DFT results

According to PBEsol, orthorhombic CdAlNO in Pmc21 has an electron band mass of 0.21 mₑ.
According to rev-vdW-DF2, orthorhombic S in Cmcm (P = 1.5 GPa) has a cell volume per atom of 21.9 Å³ per atom. When S (Fddd) at ambient pressure is measured, the volume is 25.76 Å³/atom (298 K, diffraction).
According to PBEsol, monoclinic Y2WMoSi2C in Cm (uniaxially strained by -2% along [001]) has a cell volume per atom of 17.0 Å³ per atom.
At the BEEF-vdW level, hexagonal Ta2Nb2MoP5 in P-6m2 (uniaxially strained by -1.5% along [11-20]) shows a N(E) within ~0.4 eV of EF of 0.311 states/eV per atom.